According to DFT (r2SCAN), the (100) facet of Ir-Rh compound IrRh₃ in I4/mmm, No. 139 (t_film = 9.5 Å) has a surface energy γ of 2.8 J/m^2.

At the hybrid DFT (HSE06) level, the (110) facet of rubidium lead oxide Rb₂PbO₃ in Pnma, No. 62 (t_film = 7.9 Å) shows an ionisation energy of 5.2 eV.

According to rev-vdW-DF2, the (111) facet of Mn-Ir compound Mn₃Ir in Pm-3m, No. 221 (t_film = 6.2 Å) (remark: doubtful: the cells may be in different spin or electronic states, so their differences needn't come from the stated change) has a net magnetization of 0.5 μ_B/atom.

According to DFT (PBEsol), Y substituting for Pt in L10 CoPt in P4/mmm (1 in 16) has a substitution energy of 0.1 eV.

According to hybrid DFT (HSE06), the (11-20) facet of scandium indium sulfide ScInS₂ in R-3m, No. 166 (t_film = 7.4 Å) has a calculated E_gap of 1.7 eV.

At the DFT (r2SCAN) level, a neutral rhodium vacancy (VRh) in lanthanum yttrium rhodium germanide LaYRh₂Ge₄ in C2/m, No. 12 (periodic cell with 32 atoms) shows a N(E) within ~0.4 eV of EF of 0.396 states/eV per atom.

At the PET-MAD-S 1.6+D3(BJ) (machine-learned potential) level, ordered Rb₀.₅K₀.₅PbSb in Cm, No. 8 shows an average volume per atom of 38 Å³/atom.

At the DFT (PBEsol) level, the cobalt nickel silicide Co₂NiSi₃ in P-3m1, No. 164 shows a N(E) within ~0.2 eV of EF of 0.457 states/eV per atom.

In the lab, bulk SrCuSF (P4/nmm) shows a band gap of 3.1 eV. According to hybrid DFT (HSE06), the (100) SrCuSF surface in P4/nmm, No. 129 (t_film = 5.8 Å) has a calculated E_gap of 2.1 eV.

At the PET-OMAD-S+D3(BJ) (machine-learned potential) level, AsSBr in P21/m (remark: without LO-TO splitting) shows a highest Γ-point phonon frequency of 334 1/cm.

At the HISS level, an atomically thin sheet of Ti₂Sn₃S₄Se₆ in Cm, No. 8 (thickness of 2 layers) (remark: doubtful) shows an electron affinity χ of 5.4 eV.

According to optPBE-vdW, the cobalt zinc carbide Co₆Zn₂C in P4/mmm, No. 123 has a net magnetization of 0.7 μ_B/atom.

According to DFT (PBEsol), Y3PAs2 in Immm has an average volume per atom of 23 Å³/atom.

At the DFT (r2SCAN) level, ordered W₀.₂₅Mo₀.₇₅ in Fm-3m, No. 225 shows a lattice parameter along the a axis of 6.310 Å, a crystallographic density Dx of 12.47 g/cm3, an average nearest-neighbor distance of 2.732 Å and a shortest nearest-neighbor distance of 2.732 Å.

According to HLE16, the (010) facet of rubidium potassium selenide RbKSe₅ in Cm, No. 8 (t_film = 12.6 Å) (remark: doubtful: the cells may differ in a second way, such as a distortion that only some of them made, so their differences needn't come from the stated change) has an electron affinity χ of 4.4 eV.

At the DFT (r2SCAN) level, the (100) Be₂Zn₃SSe₄ surface in I-4m2, No. 119 (t_film = 7.6 Å) shows a calculated lowest direct band-gap energy E_dir of 2.744 eV.